With r²SCAN, we obtain for Sc3FeSi3 (Pnma) a formation energy of -0.75 eV/atom.
Calculations on magnesium chromium oxide (MgCrO3) (Pnma) with r2SCAN+U yield a formation energy of -2.39 eV/atom.
With r²SCAN, we obtain for Hf2CoIr intermetallic (P4/mmm) a formation energy of -0.73 eV/atom.
With r²SCAN, we obtain for calcium magnesium selenide (CaMgSe2) (R3m) a formation energy of -1.79 eV/atom.
Calculations on YMnRh2 intermetallic (Fm-3m) with r²SCAN yield a formation energy of -0.62 eV/atom.
With r²SCAN, we obtain for Pt5Ga3 intermetallic (Cmmm) a formation energy of -0.59 eV/atom.
With r²SCAN, we obtain for lithium plutonium cobalt phosphide (LiPuCo2P2) (P-3m1) a formation energy of -0.85 eV/atom.
With r²SCAN, we obtain for Ba3Ag2Ga4 intermetallic (C2/m) a formation energy of -0.37 eV/atom.
With r²SCAN, we obtain for cerium gallium selenide (CeGaSe2) (P21/m) a formation energy of -1.50 eV/atom.
With r2SCAN+rVV10, we obtain for cesium calcium cadmium chloride (Cs4CaCd3Cl12) (Im-3m) a formation energy of -2.07 eV/atom.
With r2SCAN+rVV10, we obtain for ordered Ba0.8Sr0.2Te (I4/mmm) a formation energy of -2.09 eV/atom.
Calculations on Ba2AgGe (P21/m) with r²SCAN yield a formation energy of -0.45 eV/atom.
With r²SCAN, we obtain for potassium mercury fluoride (K3HgF7) (Cm) a formation energy of -2.12 eV/atom.
In experiments on Li15Si4 (I-43d), the formation enthalpy is -436 kJ/mol (by scanning calorimetry of its transformation). With r²SCAN, we obtain for Li15Si4 (I-43d) a formation energy of -0.25 eV/atom.
With r2SCAN+U, we obtain for potassium cerium bromide (KCe2Br6) (C2/m) a formation energy of -2.12 eV/atom.
With r²SCAN, we obtain for RhAuIn4 (P4/mmm) a formation energy of -0.38 eV/atom.
With r²SCAN, we obtain for yttrium cobalt rhodium silicide (YCo2RhSi2) (Imma) a formation energy of -0.80 eV/atom.
Calculations on gadolinium rhodium gallium germanide (Gd2RhGa4Ge2) (I4/mmm) with r²SCAN yield a formation energy of -0.70 eV/atom.
Calculations on NiIr (Cm) with r²SCAN yield a formation energy of 0.05 eV/atom.
With r²SCAN, we obtain for La2ZrNi9 intermetallic (R-3m) a formation energy of -0.25 eV/atom.
Calculations on ordered BaGa1.5Al0.5 (Cm) with r²SCAN yield a formation energy of -0.48 eV/atom.
Calculations on zirconium cobalt nitride (Zr4CoN2) (Cmcm) with r²SCAN yield a formation energy of -1.25 eV/atom.
With r²SCAN, we obtain for Mg6Ir3Zn intermetallic (C2/m) a formation energy of -0.30 eV/atom.
With r²SCAN, we obtain for SrAg3In3 intermetallic (Pmmn) a formation energy of -0.29 eV/atom.
With r2SCAN+rVV10, we obtain for Eu2SAt2 (R-3m) a formation energy of -1.90 eV/atom.
Calculations on ScRhPtSn intermetallic (I-4m2) with r²SCAN yield a formation energy of -0.93 eV/atom.
Calculations on ZrGeTe3Se (Cmc21) with r2SCAN+rVV10 yield a formation energy of -0.67 eV/atom.
Calculations on Y6CuS5 (C2/m) with r²SCAN yield a formation energy of -1.95 eV/atom.
With r²SCAN, we obtain for K2Li4SbP (Pmm2) a formation energy of -0.67 eV/atom.
Calculations on gadolinium indium oxide (Gd5In3O) (I4/mcm) with r²SCAN yield a formation energy of -1.13 eV/atom.
Calculations on Mg2Ni3In2 (R3m) with r²SCAN yield a formation energy of -0.20 eV/atom.
With r2SCAN+rVV10, we obtain for CaKPS4 (P21/m) a formation energy of -1.34 eV/atom.